Compound; Space group; Method; Remark; Result; experiment
orthorhombic europium(III) fluoride; -; PBE0; -; ΔEf -3.89 eV per atom; formation enthalpy = -1612 kJ/mol
cubic Laves phase LaRu₂; -; PBE0; -; atomic volume 18.6 Å³/atom; volume = 19.10 Å³/atom (diffraction)
CsCu2I3; Cmcm; HSE06+D3; -; ΔEf -0.77 eV per atom; -
holmium orthoferrite (HoFeO₃); Pnma; PBE0; 4f levels left out; calculated band gap 4.41 eV; optical gap = 2.07 eV (taking the gap as direct, at room temperature, from a Tauc plot of absorbance, on a polycrystal)